Computed values

| compound | symmetry | system | observed | method | remark | computed VBM–CBM gap [eV] |
|---|---|---|---|---|---|---|
| InGaAs (In fraction 0.622) | F-43m | random substitutional alloy | - | hybrid DFT (HSE06) | - | 0.7 |
| Sn<sub>0.738</sub>Hf<sub>0.262</sub>O<sub>2</sub> | P4<sub>2</sub>/mnm | random substitutional alloy | - | hybrid DFT (HSE06) | - | 3.6 |
| ordered CdSe<sub>0.75</sub>S<sub>0.25</sub> | Pmn2<sub>1</sub> | - | - | r²SCAN+rVV10 | - | 1.2 |
| VMoC | P3m1 | - | VMoC (hexagonal): band gap 0 eV (a metal, no gap) | DFT (r2SCAN) | - | 0.0 |
| SrV<sub>2</sub>O<sub>5</sub> | Pmmn | - | - | r²SCAN+U | - | 1.7 |
| PN<sub>2</sub>H | P2<sub>1</sub>2<sub>1</sub>2<sub>1</sub> | - | - | DFT (r2SCAN) | - | 5.4 |
| GaSbP (P fraction 0.378) | F-43m | random substitutional alloy | - | hybrid DFT (HSE06) | - | 1.1 |
| hexagonal La3CuSnSe7 | P6_3, No. 173 | - | - | r²SCAN+rVV10 | - | 1.6 |
| ZnGe<sub>0.625</sub>Si<sub>0.375</sub>P<sub>2</sub> | I-42d | random substitutional alloy | - | hybrid DFT (HSE06) | - | 1.9 |
| Y0.1In0.9TaO4 | P2/c | random alloy | - | hybrid DFT (HSE06) | - | 5.3 |
| LaV<sub>0.25</sub>Cr<sub>0.75</sub>O<sub>3</sub> | Pnma | random substitutional alloy | - | hybrid DFT (HSE06) | - | 2.9 |
| NaAgCl<sub>4</sub> | P2<sub>1</sub>/c | - | - | r²SCAN+rVV10 | - | 1.0 |
| MnCoAs | Pnma | - | - | DFT (r2SCAN) | - | 0.0 |
| Ag<sub>0.5</sub>Cu<sub>0.5</sub>InSe<sub>2</sub> | I-42d | random substitutional alloy | Ag0.5Cu0.5InSe2 (alloy, I-42d): band gap 1.14 eV (film, optical absorption) | hybrid DFT (HSE06) | - | 0.8 |
| Tb<sub>2</sub>SiCl<sub>2</sub> | P-3m1 | - | - | r²SCAN+rVV10 | 4f levels left out | 0.0 |
| Sr<sub>0.625</sub>Ca<sub>0.375</sub>V<sub>3</sub>O<sub>7</sub> | Pnma | random substitutional alloy | - | hybrid DFT (HSE06) | - | 3.8 |